Computed values

Ba2MnO3 (Immm) was studied in r²SCAN+rVV10, where its D(E) averaged from about 0.2 eV below to about 0.2 eV above E_F equals 0.123 states/eV per atom, its spin polarization ratio near the Fermi energy equals 9.49 % and its maximum local spin moment equals 3.145 μB. Within PBEsol, SrZnSi (No. 194) (cell parameters taken from BaZnSi) is found to have a lowest zone-centre optic mode frequency (negative when imaginary) of 66.67 cm-1. Within HSE06, Ta4C3Si (No. 25) is found to have a D(E) averaged from about 0.2 eV below to about 0.2 eV above E_F of 0.182 states/eV per atom, a G_VRH of 100.3 GPa, a Young's modulus E in the Hill approximation of 266.0 GPa, a Poisson's ratio (Voigt–Reuss–Hill average) of 0.326, a polycrystalline longitudinal sound velocity of 5.528 km/s and a S-wave velocity of the polycrystalline material of 2.808 km/s. Within PBEsol, Rb3Na2I5 (No. 71) is found to have a V/N of 40.1 Å^3/atom. Li2GaBO4 (No. 82) was studied in LAK, where its calculated energy gap equals 5.62 eV. HgAsAlSeTe3 (No. 1) was studied in mBEEF, where its calculated energy gap equals 1.31 eV. NbRuIrCo (No. 47) was studied in SevenNet-l3i5 (machine-learned potential), where its lowest zone-centre optic mode frequency (negative when imaginary) equals 77.91 cm-1. Within r²SCAN, Ga3P2As (No. 119) ((001) biaxial strain, ε = -1%) is found to have a ΔE vs. the undeformed cell of 2.091 meV atom⁻¹ and an average in-plane stress (tensile positive) of -1.494 GPa. Within PET-MAD-S 1.6 (machine-learned potential), BaMgGaSn2 (No. 119) is found to have a G_VRH of 8.43 GPa, a Young's modulus E in the Hill approximation of 23.70 GPa, a C11 of 54.48 GPa, a C12 of 32.63 GPa, a C13 of 36.78 GPa and a C33 of 54.29 GPa. Within rSCAN, Ru3As2 (P-3m1) is found to have a calculated energy gap of 0.00 eV. Within PBEsol+DMFT, NbWSi (Fmmm) (on the lattice of HfWSi) is found to have a largest screened d-shell local moment in the paramagnetic phase of 0.122 μB, a largest instantaneous d-shell magnetic moment of 1.731 μB and an effective mass enhancement of 1.055. Within HSE06, fluorite-type platinum dialuminide (-1.2% uniaxial strain parallel to [001]) is found to have a V/N of 17.1 Å^3/atom. In the lab, unstrained PtAl2 (Fm-3m) shows a volume of 17.20 Å³/atom (diffraction). Within PET-OMat-S (machine-learned potential), TaCr2 (No. 227) ((111) biaxial strain, ε = +1.5%) (remark: without LO-TO splitting) is found to have an ω_max(Γ) of 392 cm-1. Cd3Pt4Cu (No. 139) was studied in PET-OMAD-S (machine-learned potential), where its C44 equals 70.21 GPa, its Poisson's ratio (Voigt–Reuss–Hill average) equals 0.360, its polycrystalline longitudinal sound velocity equals 3.917 km/s, its S-wave velocity of the polycrystalline material equals 1.834 km/s and its Debye temperature (elastic) equals 244.8 K. titanite-type CaAlTaO5 was studied in PBEsol, where its enthalpy of formation equals -3.10 eV/atom. Within PBEsol, CoMoN2 (No. 194) is found to have a bulk modulus K of 290 GPa. Within r²SCAN, Ge3Si (No. 160) is found to have a unit-cell parameter a of 3.966 Å, a lattice parameter c of 19.43 Å, a volumetric mass density of 4.630 g/cm^3 and a mean distance to the closest neighbouring atom of 2.414 Å. Within PBEsol, TiRhCuGa (F-43m) (+1.2% biaxial strain in the (111) plane) is found to have a D(E) averaged from about 0.2 eV below to about 0.2 eV above E_F of 0.811 states/eV per atom, an average Fermi velocity of 2.785 10⁵ m/s, a ΔE vs. the undeformed cell of 3.760 meV atom⁻¹ and an average in-plane stress (tensile positive) of 3.586 GPa. Within r²SCAN, In2SSe2 (No. 8) is found to have a lowest zone-centre optic mode frequency (negative when imaginary) of 28.48 cm-1, a lattice thermal conductivity (κ_xx + κ_yy + κ_zz)/3 at 300 K of 2.646 W/mK and an average κ_L at 300 K (isotopically pure) of 2.669 W/mK. Within HSE06+BSE, MgLiVO4 (No. 63) (external pressure of 10 GPa) is found to have an E_b (lowest direct exciton) of 1.864 eV, an energy of the lowest optically active exciton of 3.570 eV and a 589 nm refractive index with excitonic contributions included of 2.000. Within PET-OMat-S (machine-learned potential), SrMgZnGa2 (I-4m2) is found to have a lowest zone-centre optic mode frequency (negative when imaginary) of 83.49 cm-1. InYO2 (No. 194) was studied in LDA, where its D(E) averaged from about 0.2 eV below to about 0.2 eV above E_F equals 0.206 states/eV per atom, its G_VRH equals 39.46 GPa, its Young's modulus E in the Hill approximation equals 106.7 GPa, its C11 equals 165.3 GPa, its C12 equals 75.37 GPa and its C13 equals 89.25 GPa. Pb3Ge2Sn (No. 44) was studied in LDA, where its Debye temperature (elastic) equals 170.4 K. Within HSE06, magnesium dioxide (No. 205) (-3% uniaxial strain parallel to [001]) is found to have a volumetric mass density of 3.364 g/cm^3, a mean distance to the closest neighbouring atom of 1.650 Å, a shortest bond length from Mg to its first coordination sphere of 2.037 Å, a longest Mg–X distance (X = first-shell neighbor) of 2.090 Å and a mean ε_trans of 0.742 %. Experiment gives unstrained MgO2 (Pa-3) a density of 3.3 g/cm³.